WC predicts that cadmium manganite in Fddd, #70 has a net magnetization of 0.0 μB/atom. GGA-PBE gives Mn2IrBa3O9 in R3m, #160 (-4.5% biaxial strain in the (0001) plane) a net magnetization of 0.1 μB/atom. r²SCAN predicts that Na3NiF6 in P21/c has a net magnetization of 0.3 μB/atom. r²SCAN gives NiRuGdSi2 in I-4m2, #119 a net magnetization of 1.5 μB/atom. PW91 gives Ni3Pd3CoMn in P-4m2, #115 (+1.5% biaxial strain in the (100) plane) a net magnetization of 1.1 μB/atom. GGA-PBE gives NiCoPCl in P3m1, #156 a net magnetization of 0.5 μB/atom. MS2 gives TiInAs2 in P3m1, #156 a net magnetization of 0.2 μB/atom. r²SCAN predicts that double perovskite RuNiLa2O6 has a net magnetization of 0.0 μB/atom. GGA-PBE predicts that vanadium pentasulfide in Cmmm, #65 (started as Cmmm) has a net magnetization of 0.1 μB/atom. r²SCAN gives CeAlSn in I41md (-2.4% biaxial strain in the (001) plane) (remark: doubtful: the cells may be in different spin or electronic states, so their differences needn't come from the stated change) a net magnetization of 0.4 μB/atom. GGA-PBEsol predicts that Mn2TeSe in R-3m, #166 (+3% shear strain between [11-20] and [0001]) has a net magnetization of 0.0 μB/atom. revTPSS gives FeNi3 in Cmmm a net magnetization of 1.2 μB/atom. Measurements on FeNi3 (Pm-3m) find a saturation moment per atom of 1.183 μB (magnetic induction).